First-principles data

Crystal; Space group; lab value; Functional; Result
tetragonal Hf3Pd2Te; No. 139; -; r2SCAN; "volumetric mass density 10.35 g/cm3; energy relative to the most stable decomposition products 183 meV per atom; cohesive energy (E_coh) 5.47 eV/atom; density of states at the Fermi level 0.57 per eV per atom"
monoclinic NaNi2CoO6; No. 10; -; r²SCAN+U+rVV10; mean atomic volume 10.8 Å³ per atom
BeZr4Ta2Br12; P-1; -; r²SCAN+rVV10; mean atomic volume 25.9 Å³ per atom
hexagonal Ca2Pd(11-20) slab; No. 189; -; r2SCAN; surface energy per unit area 0.58 J m⁻²
tetragonal Li2BaAl2O2N2; No. 83; -; r2SCAN; magnetic moment 0.00 μB/atom
monoclinic ErPd3Ge2; No. 12; -; r2SCAN; mean atomic volume 17.3 Å³ per atom
tetragonal ZnCN2; No. 91; ZnCN2 (I-42d): volume 13.16 Å³/atom (293 K, diffraction); r2SCAN; mean atomic volume 12.7 Å³ per atom
hexagonal Ti2CrB6; No. 191; -; r2SCAN; ΔHf -0.85 eV/atom
monoclinic Hg2ScIn3Sn2S12; No. 12; -; HSE06; calculated direct gap Eg^dir 1.65 eV
BaCdTe2; I4/mcm; -; HSE06; "hole Fermi surface complexity factor (HSE06) 0.9; HSE06 hole effective mass along the lightest direction 0.42 m_e; HSE06 hole effective mass along the heaviest direction 1.08 m_e; minimum vertical separation between the two highest valence bands near the VBM (HSE06) 0.24 eV; assured p-type complexity factor at the HSE06 level 0.9; assured valence-band density of states effective mass at the HSE06 level 0.49 m_e"
cubic Ir8Zn4GaSi3; No. 221; -; r2SCAN; ΔHf -0.46 eV/atom
cubic HfW7; No. 229; -; r2SCAN; magnetic moment 0.00 μB/atom